With GGA-PBEsol, we obtain for CdBaNaAs (P4/nmm) (on the lattice of NaBaCdSb) a mean NN distance of 3.343 Å and a mean distance between the arsenic site and the 8 closest atoms of 3.261 Å.
With LDA, we obtain for Ca$_2$TeF$_2$ (P$\bar{3}$m1) (-1% biaxial strain in the (11-20) plane) a CBM effective mass of 0.54 m0.
With HSEsol, we obtain for PbSb2O6-type manganese(II) antimonate a highest spin moment of any atom of 4.625 μB. In the lab, MnSb2O6 (P321) shows an ordered moment of 4.12 μB (for Mn, 6 K, neutron powder diffraction).
Calculations on La$_2$CCl$_2$ (P$\bar{3}$m1) with rVV10 yield an average volume per atom of 26 Å3/atom.
With N12-SX, we obtain for AsOFCl$_2$ (P2$_1$/c) (at 4 GPa) a calculated lowest direct bandgap of 4.869 eV.
With GGA-PBEsol, we obtain for Zn$_2$RbCsSbP (P$\bar{3}$m1) a bulk modulus B of 31 GPa.
Calculations on B19 PtV (Pmma) with mBEEF yield a D(E) averaged from about 0.2 eV below to about 0.2 eV above E$_F$ of 0.956 states/eV per atom and a Fermi velocity averaged over the Fermi surface of 3.266 10⁵ m/s.
With PBEsol+DMFT, we obtain for CrCa$_2$O$_3$Br (P4/nmm) (remark: not the ground state) a largest persistent d-electron local moment in the paramagnet of 2.853 μB and a maximum instantaneous local moment of a d shell of 3.007 μB.
With r²SCAN, we obtain for SnAg$_8$ (I4/mmm) (remark: doubtful) a D(E) averaged from about 0.2 eV below to about 0.2 eV above E$_F$ of 0.224 states/eV per atom.
With rev-vdW-DF2, we obtain for SnGe3Se2Te2 (R3m) (-1.5% uniaxial strain along [1-100]) an average volume per atom of 26 Å3/atom.
Calculations on NiFe$_7$ (Pmmm) (-2.25% biaxial strain in the (001) plane) with MACE-MPA-0 (machine-learned potential) yield a total energy per atom referenced to zero strain of 14.65 meV per atom and a mean in-plane stress σ$_∥$ (positive = tensile) of -9.118 GPa.
With r2SCAN+rVV10, we obtain for MgCdHg4Se2Te4 (C2) an average volume per atom of 30 Å3/atom.